Computed values

GaIn3P3As (space group #38) ((001)-plane biaxial strain: +3%, cell clamped out of plane) was studied in GGA-PBEsol, where its energy relative to the unstrained cell equals 19.23 meV/atom and its mean in-plane stress, positive in tension equals 3.881 GPa.
Al2S2Se (space group C2/m) was studied in LDA, where its volume equals 20.3 Å³ per atom.
Within SevenNet-l3i5 (machine-learned potential), HfSi (hafnium monosilicide) (space group #216) is found to have a volume of 28.4 Å³ per atom. Measurements on HfSi (Pnma) find a volume of 16.97 Å³/atom (diffraction).
MgCd3Te4 (space group P-43m) was studied in HSE (remark: doubtful: it includes the strain energy of another functional's geometry), where its energy of mixing from CdTe and MgTe in the F-43m structure equals 1.246 meV/atom.